DFT results

Cs2Pd2PtSe4 [Fmmm, No. 69], -0.75% biaxial strain in the (010) plane | hybrid DFT (HSE06) | computed smallest direct gap: 2.069 eV
Ni3SeO5 [R3] | optB88-vdW (remark: doubtful: it includes the strain energy of another functional's geometry) | energy of mixing from NiO2 and NiSe2 in the P-3m1 structure: 95.33 meV/atom
InN [F-43m], at 2.5 GPa | GFN1-xTB (tight binding) | volume: 17 Å³/atom [experiment: InN (P63mc) at ambient pressure: volume = 15.39 Å³/atom (diffraction)]
TaSi [I41md], on the lattice of TaAs | DFT-PBEsol (remark: without LO-TO splitting) | highest zone-center phonon: 379 cm-1